First-principles data

According to PBE, Cs2PbF6 [Fm-3m] has a K0 of 12 GPa.

According to PET-MAD-S 1.6+D3(BJ) (machine-learned potential), body-centered tetragonal zinc oxide has a K0 of 140 GPa. When ZnO (zincite, P63mc) is measured, the bulk modulus is 141.1 GPa (adiabatic).

At the PBE level, antifluorite Mg2Sn [Fm-3m] shows a K0 of 41 GPa. Experimentally, Mg2Sn (Fm-3m) has a bulk modulus of 41.3 GPa (single crystal, from measured single-crystal elastic constants).

According to MACE-MPA-0 (machine-learned potential), cuprite copper(I) oxide has a K0 of 115 GPa. As measured, it has a bulk modulus of 114.4 GPa (cubic cuprite-type).

According to RPBE, wurtzite GaN [P63mc] has a K0 of 151 GPa. In the lab, GaN (P63mc) shows a bulk modulus of 210 GPa (wurtzite, Brillouin scattering).

According to PBEsol, Ni3Sb [Pm-3m] has a K0 of 192 GPa.

At the MACE-MPA-0 (machine-learned potential) level, Bi3As5 [R3m] (remark: doubtful: it relaxed to a cell whose proportions differ from the given one's by over 8%) shows a K0 of 40 GPa.

According to PET-OMAD-S (machine-learned potential), LiPtInGa [F-43m] has a K0 of 103 GPa.

At the PBEsol level, BaSnZr2O6 [Pmm2] shows a K0 of 136 GPa.

According to PET-OMat-S (machine-learned potential), rutile-type silica (under 5 GPa) has a K0 of 290 GPa. Measurements on SiO2 (stishovite, P42/mnm) at ambient pressure find a bulk modulus of 298 GPa (isothermal, derived from shock data, shock Hugoniot data).

At the SevenNet-0 (machine-learned potential) level, TiRhAl2 [I4/mmm] (remark: doubtful) shows a K0 of 154 GPa.

According to PET-MAD-S 1.6 (machine-learned potential), SnAlS2F [P4/mmm] has a K0 of 97 GPa.